First-principles data

Q: What does PET-MAD-S 1.6 (machine-learned potential) give for Al3 As5 B2 (space group Imm2)?
A: The Debye temperature from elastic constants is 473.4 K.

Task: estimate the HSE06+D3(BJ) result for 1T-tantalum diselenide.
Answer: frequency of the lowest Γ-point optical mode (negative values denote imaginary frequencies) 165.5 cm⁻¹

Q: What does DD-r2SCANH give for Al4 B1 P5 (space group R3m)?
A: The theoretical VBM–CBM gap is 2.1 eV.

Q: What does PET-OMat-S (machine-learned potential) give for Co3 Cu1 Ti4 (space group Pmmm)?
A: The frequency of the lowest Γ-point optical mode (negative values denote imaginary frequencies) is -27.30 cm⁻¹.

Task: estimate the DFT-PBEsol result for Al2 Hg1 In1 Zn2 (space group P4mm).
Answer: theoretical VBM–CBM gap 0.0 eV

Q: What does DFT-PBEsol give for body-centered cubic vanadium?
A: The electron-phonon mass enhancement parameter λ is 1.579 and the average distance an electron travels between collisions at 300 K is 1.595 nm.
When V (Im-3m) is measured, the electron–phonon coupling constant is 0.6 (empirical, from tunnelling or Tc measurements).

Task: estimate the DFT-PBEsol result for S5 Sn4 (space group I4/m) (+1.2% biaxial strain in the (110) plane).
Answer: theoretical VBM–CBM gap 0.0 eV

Task: estimate the DFT-PBEsol result for Cl1 O2 Rb1 (space group C2/c).
Answer: E_f -0.8 eV atom⁻¹

Q: What does r2SCAN+SOC give for Hg3 Li1 Pd2 Y6 (space group I4mm)?
A: The electronic density of states near the Fermi level (within about 0.4 eV) is 0.648 states/eV per atom.

Task: estimate the DFT-r2SCAN result for Ca2 Ge3 Ru4 Si1 Sr2 (space group I4mm) (+1.6% biaxial strain in the (001) plane).
Answer: frequency of the lowest Γ-point optical mode (negative values denote imaginary frequencies) 98.08 cm⁻¹

Q: What does PBE0+SOC give for LuAuO2 (space group P63/mmc)?
A: The theoretical VBM–CBM gap is 3.9 eV.

Q: What does MACE-MPA-0 (machine-learned potential) give for Cu2 Hg1 O2 Se2 Sr2 (space group I4/mmm)?
A: The frequency of the lowest Γ-point optical mode (negative values denote imaginary frequencies) is -38.74 cm⁻¹.

Task: estimate the DFT (LDA) result for Cl1 Cu1 S2 (space group C2221).
Answer: average volume per atom 20 Å3/atom

Q: What does sX-LDA give for wurtzite indium arsenide (space group P63mc) (-3% biaxial strain in the (0001) plane)?
A: The theoretical direct band gap is 0.155 eV.
Experimentally, InAs (wurtzite, P63mc) has a band gap of 0.48 eV (nanostructure, 10 K, polarized photocurrent spectroscopy).

Task: estimate the HSE06+D3 result for Cl1 Sc1 Se1 (space group Pmmn).
Answer: theoretical VBM–CBM gap 2.4 eV

Q: What does GW (G0W0@PBE) give for Hg1 Mg1 O2 (space group R-3m) (at 16 GPa)?
A: The theoretical VBM–CBM gap is 2.4 eV.

Q: What does MS1 give for half-Heusler CoNbSb (on the lattice of CoZnSb)?
A: The magnetic moment per atom is 0.0 μB per atom.

Task: estimate the PET-MAD-S 1.6 (machine-learned potential) result for Ag2 Zn3 (space group R-3m).
Answer: average volume per atom 15 Å3/atom

Q: What does MACE-MPA-0 (machine-learned potential) give for HfPtSi (space group F-43m)?
A: The frequency of the lowest Γ-point optical mode (negative values denote imaginary frequencies) is 174.1 cm⁻¹.

Task: estimate the DFT-PBEsol result for K3 Pr2 S6 Y1 (space group C2/m).
Answer: mass density 3.590 g cm⁻³, average nearest-neighbor distance 2.865 Å, a 7.087 Å, b-axis lattice constant 12.28 Å, unit-cell parameter c 7.611 Å and interaxial angle β in the conventional cell 108.1 deg

Q: What does PBEsol+DMFT give for Mn3 N1 (space group P6322) (remark: not the ground state)?
A: The maximum dynamically screened moment of a d shell in the paramagnetic state is 1.177 μB, the largest instantaneous d-shell magnetic moment is 2.326 μB and the quasiparticle mass enhancement is 2.690.

Task: estimate the OFR2 result for Mo3 Se4 Te4 W1 (space group P3m1).
Answer: theoretical VBM–CBM gap 0.5 eV

Task: estimate the LDA+SOC result for Al2 Mo5 V1 (space group P-4m2) (remark: doubtful: it includes the strain energy of another functional's geometry).
Answer: E_f -0.3 eV atom⁻¹

Q: What does SevenNet-l3i5 (machine-learned potential) give for La1 Sc2 Zn1 (space group P4/mmm)?
A: The E_f is -0.2 eV atom⁻¹.

Q: What does DFT-r2SCAN give for Mo1 Nb5 Sn2 (space group P-4m2)?
A: The a is 5.257 Å, the unit-cell parameter c is 5.280 Å, the mass density is 9.081 g cm⁻³ and the average nearest-neighbor distance is 2.698 Å.

Q: What does DFT-r2SCAN give for Cd2 S1 Te1 (space group Pmn21) (at 1 GPa) (remark: without LO-TO splitting)?
A: The maximum zone-center phonon frequency (no LO-TO splitting) is 275 cm⁻¹.

Q: What does PET-OMAD-S (machine-learned potential) give for Al4 Bi1 P2 Sb1 (space group P-4m2)?
A: The elastic stiffness c44 is 38.79 GPa, the ν_VRH is 0.295, the aggregate compressional wave velocity VP is 4.912 km/s, the transverse sound velocity vt of the polycrystalline aggregate is 2.650 km/s and the Debye temperature from elastic constants is 301.4 K.

Task: estimate the CAM-B3LYP result for RbNa2Bi (space group Fm-3m).
Answer: theoretical direct band gap 2.510 eV

Task: estimate the DFT-r2SCAN result for Ag1 Cd1 Cu1 S3 Se1 Sn1 (space group P1) (+3% biaxial strain in the (010) plane).
Answer: ΔE vs. the undeformed cell 9.099 meV per atom and direction-averaged in-plane stress σip (positive for tension) 2.054 GPa

Task: estimate the r2SCAN+SOC result for CaPd2Au4 (space group I4/mmm).
Answer: theoretical VBM–CBM gap 0.0 eV

Task: estimate the SCAN+rVV10 result for Ir4Cu3 (space group R3) (at 5 GPa).
Answer: theoretical VBM–CBM gap 0.0 eV

Q: What does DFT-HSE06 give for NbPdGe (space group I4/mmm)?
A: The E_f is -0.5 eV atom⁻¹.